Simulation summary

- HfZr3O8 (P-4m2), +0.8% biaxial strain in the (001) plane: GW (G0W0@PBE) calculated electronic band gap 5.49 eV
- ordered AlSe0.5S0.5 (#187), on the lattice of Ga2SeS: HSE06 hybrid DFT calculated electronic band gap 1.83 eV
- ordered Ga0.25Al0.75N (#166): r2SCAN meta-GGA calculated electronic band gap 3.57 eV; vs observed: Ga0.25Al0.75N (alloy, wurtzite, P63mc): band gap = 5.25 eV (film, 300 K, deep-UV photoluminescence)
- ilmenite-type manganese metastannate: LAK calculated electronic band gap 1.02 eV
- ordered SnS0.5Se0.5 (#123), on the lattice of Ge2SSe: optB88-vdW calculated electronic band gap 0.00 eV
- cubic tin telluride: HSE03 (remark: doubtful: the gap is so narrow that the bands may be crossed or inverted) calculated electronic band gap 0.13 eV; vs observed: band gap = 0.3 eV (NaCl type)
- Ge2 N4 Si1 (#9), +1.2% shear strain between [100] and [010]: HSE06@PBE calculated electronic band gap 3.77 eV
- Zn2SSe (P3m1): HSE06 hybrid DFT calculated electronic band gap 2.46 eV
- Ca1 Hf1 O2 Se1 (#38), at 10 GPa: GW (G0W0@PBE) calculated electronic band gap 3.33 eV
- Hf2 O8 Ti1 Zr1 (#21): HSE06 hybrid DFT calculated electronic band gap 4.62 eV
- Al1 Hf1 N3 Ti3 (#187), +2% uniaxial strain along [11-20], other dimensions held: GGA-PBEsol calculated electronic band gap 0.00 eV
- Ba1 Hg2 S7 Si2 (#7), on the lattice of BaHg2Si2Se7: r2SCAN meta-GGA calculated electronic band gap 2.16 eV
- Al1 B2 N6 Sc3 (#38): rev-vdW-DF2 calculated electronic band gap 0.44 eV
- ordered Mg0.5Zn0.5O (#156), +1.5% biaxial strain in the (0001) plane, other dimensions held: GGA-PBEsol calculated electronic band gap 1.73 eV; vs observed: Mg0.5Zn0.5O (alloy): band gap = 4.5 eV (film)
- Mo1 Se1 Te1 (#160), -1% biaxial strain in the (0001) plane: DFT-LDA calculated electronic band gap 0.57 eV
- Ga1 Se1 Te1 Tl1 (#127): GGA-PBE calculated electronic band gap 0.49 eV